Formula; Symmetry; System; Method; Result; experiment
Sc2YLaO6; P-3m1, #164; -; hybrid DFT (HSE06); theoretical band gap 4.9 eV; -
cubic silver tantalate; -; -; AM05; theoretical band gap 1.7 eV; -
beta-Si3N4; P63/m; +6.75% shear strain between [0001] and [11-20]; HSE06@PBE; theoretical band gap 5.7 eV; unstrained Si3N4 (amorphous): band gap 5.0 eV (stoichiometric)
SnF2 (tin(II) fluoride); P42/mnm, #136; -; SevenNet-l3i5 (machine-learned potential); formation energy -2.2 eV/atom; SnF2 (C2/c): formation enthalpy -672.1 kJ/mol (at 298 K, by solution calorimetry)
TiZrNb2O8; Pmm2, #25; -; RPBE+U; "density of states within about 0.4 eV of the Fermi level 0.450 states/eV per atom; spin polarisation near the Fermi level 13.81 %; largest spin moment on one atom 0.814 μB"; -
BiSb5Te6; P3m1, #156; uniaxially strained by +1% along [11-20]; DFT (LDA); theoretical band gap 0.0 eV; -
BaSrHfZrO6; F-43m; -; PW91; theoretical band gap 3.3 eV; -
GeSiO4; Cmmm, #65; +3% shear, axes [001] and [010]; DFT (r2SCAN); "lowest optical phonon at the zone centre (negative if imaginary) 194.3 cm⁻¹; mean electronic relative permittivity 3.611; long-wavelength refractive index (mean over directions) 1.900"; -